Calculated properties

ordered SnS₀.₅Se₁.₅ (space group P6̄m2) was studied in PBE+D3(BJ) (remark: doubtful: it relaxed to a cell whose proportions differ from the given one's by over 8%), where its volume per atom equals 23.5 Å^3/atom.
A 2D form of BiSbSe₃ (ε_biax = +1.5% in plane) was studied in r²SCAN+D4 (remark: doubtful), where its valence band maximum below the vacuum level equals 6.01 eV.
Within PBE, CoVSi (space group Amm2) (ε_biax = +3% in the (001) plane) is found to have a N(E) within ~0.4 eV of E_F of 1.015 states/eV per atom.
Al₂RhCo (space group P4/mmm) was studied in PET-OMat-S (machine-learned potential), where its C44 equals 118.2 GPa.
FeCr2O4 (space group Fd-3m) was studied in PET-OMat-S (machine-learned potential), where its volume per atom equals 11.1 Å^3/atom. In the lab, it shows a volume of 10.50 Å³/atom (diffraction).
Within PBEsol, cubic SnTiO3 (space group Pm-3m) is found to have a bulk modulus B_0 of 193 GPa. In the lab, SnTiO3 (R-3) shows a bulk modulus of 23 GPa (synchrotron powder diffraction in a diamond anvil cell to 19 GPa).
Within PBE, GeSb₂Se₄ (space group I4̄m2) (at 0.5 GPa) is found to have a volume per atom of 26.3 Å^3/atom.
La2S2Se (space group P-3m1) was studied in PBE+D3(BJ) (remark: doubtful), where its m_h* (harmonic average over directions) equals 1.742 m_e.
A 2D form of MoSe₂ (ε_biax = -2% in plane) was studied in LDA, where its valence band maximum below the vacuum level equals 5.48 eV.
Within PBE, Al₂CdSe₄ (space group Fd3̄m) (remark: doubtful) is found to have a low-frequency dielectric constant of 13.5.
Within MACE-MPA-0 (machine-learned potential), chalcopyrite InLiSe₂ (space group I4̄2d) is found to have a minimum optical phonon frequency ω_min at the Γ point (imaginary modes negative) of 60.37 1/cm.
Within LDA, Ta₃Al₃N₈ (space group P6̄) (at 5 GPa) (remark: doubtful) is found to have a m_h* (harmonic average over directions) of 1.394 m_e.